DFT results

Compound & Space group & Case & Functional & Remark & Result & measured \\
\hline
InGa$_3$Te$_2$Se$_2$ & P3m1 & - & r2SCAN meta-GGA & doubtful: the gap is so narrow that the bands may be inverted & effective mass of electrons 0.07 m_e & - \\
In2AlN2As & Pm & - & DFT (PBEsol) & - & calculated bandgap energy 0.0 eV & - \\
L12 Pt$_3$Zn & Pm$\bar{3}$m & - & PBEsol+SOC & - & density of states N(E) averaged over approximately E$_F$ ± 0.2 eV 0.911 states/eV per atom; mean magnitude of the group velocity on the Fermi surface 3.622 10⁵ m/s & - \\
SnGeTe2 & - & sheet, +2% biaxial strain in its plane & HSE06 hybrid DFT & doubtful & ionization potential (IP) 4.3 eV & - \\
tantalum molybdenum nitride TaMoN$_2$ & P3m1 & - & PET-OMAD-S (machine-learned potential) & - & mean atomic volume 10 Å³ per atom & - \\
InAlAsSb & Pm & - & PET-MAD-S 1.6 (machine-learned potential) & - & mean atomic volume 29 Å³ per atom & - \\
barium hafnium lead oxide Ba$_2$HfPbO$_6$ & P4/mmm & under uniaxial strain of +1.5% in the [100] direction & DFT (PBE) & doubtful: the gap is so narrow that the bands may be crossed or inverted & calculated bandgap energy 0.1 eV & - \\
ceria (CeO2) & Fm-3m & +1% uniaxial strain along [110] & PBE+D3(BJ) & - & calculated min. direct gap 2.143 eV & unstrained CeO2 (cubic fluorite, Fm-3m): smallest direct gap = 3.27 eV (powder, UV-vis absorption) \\
1T-tin diselenide & - & +1.5% uniaxial deformation along [1$\bar{1}$00], cell otherwise fixed & MACE-MPA-0+D3(BJ) (machine-learned potential) & - & ΔE vs. the undeformed cell 1.615 meV per atom; uniaxial stress (+ tensile, − compressive) 1.319 GPa & - \\
barium calcium niobium oxide BaCaNb$_2$O$_6$ & P4/mmm & (001)-plane biaxial strain: -4.5%, cell clamped out of plane & PET-OMat-S (machine-learned potential) & - & ΔE vs. the undeformed cell 83.81 meV per atom; ⟨σ$_∥$⟩ (tension positive) -24.67 GPa & - \\
NaGe$_3$P$_3$ & Pmc2$_1$ & - & r2SCAN+D3(BJ) & - & calculated bandgap energy 1.3 eV & optical gap = 2.06 eV (at an unstated temperature, by diffuse reflectance) \\
NiO & Fm-3m & - & DFT (PBEsol) & not the ground state & crystal density 7.143 g/cm^3; mean nearest-neighbour distance 2.055 Å; cell length a 4.111 Å; mean Ni-site bond distance (CN = 6) 2.055 Å & density = 6.67 g/cm³ (cubic, 298 K), a = 4.177 Å (rock-salt) \\
MgCr2S4 & Fd-3m & - & LDA (VWN) & - & largest atomic spin magnetic moment 2.824 μ_B & - \\
orthorhombic perovskite barium titanate & - & under uniaxial strain of +3% in the [100] direction & DFT (PBE) & - & hole effective mass m$_h$* harmonically averaged over directions 1.272 m_e; ΔE vs. the undeformed cell 6.268 meV per atom; uniaxial stress (+ tensile, − compressive) 5.053 GPa & - \\
macedonite (lead titanate) & - & - & GW (G0W0@PBE) & - & calculated bandgap energy 3.2 eV & - \\
scandium gallium oxide ScGa$_3$O$_6$ & R3 & - & GFN1-xTB (tight binding) & - & C$_{44}$ 34.32 GPa; polycrystalline Poisson's ratio ν (Hill average) 0.344; longitudinal wave speed c$_L$ in a polycrystal 5.675 km/s; polycrystalline transverse sound velocity 2.768 km/s; Debye temperature Θ$_D$ from the average sound velocity 428.6 K & - \\
Si$_6$GeSn$_5$ & P3m1 & -3% biaxial strain parallel to (0001) & MS2 & - & ΔE vs. the undeformed cell 25.00 meV per atom; ⟨σ$_∥$⟩ (tension positive) -5.165 GPa & - \\
rubidium magnesium manganese fluoride Rb$_3$MgMn$_2$F$_9$ & P6$_3$/mmc & - & PBE+U & - & cell length a 6.067 Å; c-axis length 14.91 Å & - \\
lithium barium rhenium oxide LiBa$_2$ReO$_6$ & Fm$\bar{3}$m & at the lattice parameters of LiSr$_2$ReO$_6$ & mBJ & - & calculated min. direct gap 2.883 eV & - \\
lithium indium carbide LiInC$_{12}$ & P6/mmm & - & DFT (PBE) & doubtful: it relaxed to a cell whose proportions differ from the given one's by over 8% & density of states N(E) averaged over approximately E$_F$ ± 0.4 eV 0.238 states/eV per atom & - \\
rhenium ditelluride & - & nanosheet & AM05 & without LO-TO splitting & highest optical phonon frequency at Γ 218 cm-1 & - \\
Mg$_4$I$_5$Br$_3$ & - & nanosheet, biaxial strain ε$_∥$ = +1.5% & DFT (PBE) & - & ionization potential (IP) 6.6 eV & - \\
indium silver oxide In$_3$Ag$_5$O$_4$ & Cmmm & - & TPSS & - & density of states N(E) averaged over approximately E$_F$ ± 0.4 eV 0.171 states/eV per atom & - \\
PbZnSiSe$_4$ & I$\bar{4}$ & - & PET-MAD-S 1.6+D3(BJ) (machine-learned potential) & - & C$_{11}$ 49.60 GPa; C$_{12}$ 43.57 GPa; C$_{13}$ 21.70 GPa; C$_{33}$ 40.51 GPa; C$_{44}$ -31.10 GPa & - \\